DFT results

Calculations on Ti₃MoC₄ (#166) with r2SCAN+DMFT at 600 K with a fixed double counting, paramagnetic yield a gap in the paramagnetic DMFT spectral function of 0.0 eV, a DMFT mass enhancement 1/Z of 1.07, a DMFT Sommerfeld coefficient Cel/T per formula unit of 4.6 mJ/(mol K²), a largest equal-time local moment along one axis in DMFT of 1.71 Bohr magnetons and a maximum single-axis long-lived local moment of the paramagnetic phase from DMFT of 0.07 Bohr magnetons. Calculations on FeSi-type manganese monosilicide (double counting: fixed, bands: r2scan, kelvin: 600) with r2SCAN+DMFT at 600 K with a fixed double counting, paramagnetic yield a gap in the paramagnetic DMFT spectral function of 0.0 eV, a maximum single-axis long-lived local moment of the paramagnetic phase from DMFT of 0.64 Bohr magnetons and a largest equal-time local moment along one axis in DMFT of 1.94 Bohr magnetons. Experimentally, MnSi (P213) has a band gap of 0 eV (a metal, no gap). With PBEsol+DMFT at 600 K with a fixed double counting, paramagnetic, we obtain for Fe₂AlB₂ MAB phase a gap in the paramagnetic DMFT spectral function of 0.0 eV, a DMFT mass enhancement 1/Z of 2.37, a DMFT Sommerfeld coefficient Cel/T per formula unit of 28.3 mJ/(mol K²), a largest equal-time local moment along one axis in DMFT of 1.81 Bohr magnetons and a maximum single-axis long-lived local moment of the paramagnetic phase from DMFT of 0.76 Bohr magnetons. Experimentally, it has a band gap of 0 eV (metallic, no gap). Calculations on Ti₅ON₄ (#71) with PBEsol+DMFT at 600 K with a fixed double counting, paramagnetic yield a gap in the paramagnetic DMFT spectral function of 0.0 eV, a DMFT mass enhancement 1/Z of 1.25, a DMFT Sommerfeld coefficient Cel/T per formula unit of 15.1 mJ/(mol K²), an instantaneous local moment (DFT+DMFT) of 1.468 Bohr magnetons and a DMFT local moment m_loc on long timescales of 0.16 Bohr magnetons. Calculations on Fe3CoGa (Cm) with r2SCAN+DMFT at 600 K with a fixed double counting, paramagnetic yield a gap in the paramagnetic DMFT spectral function of 0.0 eV, a largest equal-time local moment along one axis in DMFT of 2.60 Bohr magnetons and a maximum single-axis long-lived local moment of the paramagnetic phase from DMFT of 2.29 Bohr magnetons. Calculations on MnFe₂Al₃ (#47) (double counting: fixed, bands: r2scan, kelvin: 600) with r2SCAN+DMFT at 600 K with a fixed double counting, paramagnetic yield a gap in the paramagnetic DMFT spectral function of 0.0 eV, a DMFT local moment m_loc on long timescales of 2.44 Bohr magnetons and a largest equal-time local moment along one axis in DMFT of 2.85 Bohr magnetons. With r2SCAN+DMFT at 600 K with a fixed double counting, paramagnetic, we obtain for L12 MnZn₃ (#221) (double counting: fixed, bands: r2scan, kelvin: 600) a gap in the paramagnetic DMFT spectral function of 0.0 eV and a largest equal-time local moment along one axis in DMFT of 2.68 Bohr magnetons. With r2SCAN+DMFT at 600 K with a fixed double counting, paramagnetic, we obtain for NiPdSi (P-62m) a gap in the paramagnetic DMFT spectral function of 0.0 eV, a DMFT mass enhancement 1/Z of 1.07, a DMFT Sommerfeld coefficient Cel/T per formula unit of 1.7 mJ/(mol K²), an instantaneous local moment (DFT+DMFT) of 0.909 Bohr magnetons and a DMFT local moment m_loc on long timescales of 0.00 Bohr magnetons. With PBEsol+DMFT at 600 K with a fixed double counting, paramagnetic, we obtain for LaMnSi (#129) a gap in the paramagnetic DMFT spectral function of 0.0 eV, a largest equal-time local moment along one axis in DMFT of 3.43 Bohr magnetons and a maximum single-axis long-lived local moment of the paramagnetic phase from DMFT of 3.19 Bohr magnetons. Calculations on Co₂Al₉ (#14) with r2SCAN+DMFT at 600 K with a fixed double counting, paramagnetic yield a gap in the paramagnetic DMFT spectral function of 0.0 eV, a DMFT mass enhancement 1/Z of 1.07, a largest equal-time local moment along one axis in DMFT of 1.25 Bohr magnetons and a maximum single-axis long-lived local moment of the paramagnetic phase from DMFT of 0.04 Bohr magnetons. With PBEsol+DMFT at 600 K with a fixed double counting, paramagnetic, we obtain for FeNi₅ (#12) a gap in the paramagnetic DMFT spectral function of 0.0 eV, a largest equal-time local moment along one axis in DMFT of 2.73 Bohr magnetons and a maximum single-axis long-lived local moment of the paramagnetic phase from DMFT of 2.47 Bohr magnetons. Calculations on Co3Se4 (C2/m) (double counting: fixed, bands: pbesol, kelvin: 600) with PBEsol+DMFT at 600 K with a fixed double counting, paramagnetic yield a gap in the paramagnetic DMFT spectral function of 0.0 eV, a DMFT mass enhancement 1/Z of 1.89, a DMFT Sommerfeld coefficient Cel/T per formula unit of 23.4 mJ/(mol K²), a maximum single-axis long-lived local moment of the paramagnetic phase from DMFT of 0.85 Bohr magnetons and a largest equal-time local moment along one axis in DMFT of 1.59 Bohr magnetons. Calculations on Zr2Mn4P3 (P-62m) with r2SCAN+DMFT at 600 K with a fixed double counting, paramagnetic yield a gap in the paramagnetic DMFT spectral function of 0.0 eV, a largest equal-time local moment along one axis in DMFT of 2.48 Bohr magnetons and a DMFT local moment m_loc on long timescales of 1.77 Bohr magnetons. Calculations on CaHoNi₂As₂ (#194) with r2SCAN+DMFT at 600 K with a fixed double counting, paramagnetic (remark: 4f levels left out; 4f moments left out) yield a gap in the paramagnetic DMFT spectral function of 0.0 eV, a DMFT mass enhancement 1/Z of 1.20, a DMFT Sommerfeld coefficient Cel/T per formula unit of 4.5 mJ/(mol K²), a largest equal-time local moment along one axis in DMFT of 0.92 Bohr magnetons and a maximum single-axis long-lived local moment of the paramagnetic phase from DMFT of 0.00 Bohr magnetons. With r2SCAN+DMFT at 600 K with a fixed double counting, paramagnetic, we obtain for SmMoFe₁₁ (#44) (remark: 4f levels left out; 4f moments left out) a gap in the paramagnetic DMFT spectral function of 0.0 eV, a largest equal-time local moment along one axis in DMFT of 2.36 Bohr magnetons and a maximum single-axis long-lived local moment of the paramagnetic phase from DMFT of 1.70 Bohr magnetons. With r2SCAN+DMFT at 600 K with a fixed double counting and no 4f levels on trivalent Ce, paramagnetic, we obtain for CeCrB₄ (#55) a gap in the paramagnetic DMFT spectral function of 0.0 eV, an instantaneous local moment (DFT+DMFT) of 1.98 Bohr magnetons and a DMFT local moment m_loc on long timescales of 0.40 Bohr magnetons. Measurements on CeCrB4 (Pbam) find a band gap of 0 eV (metallic, no gap).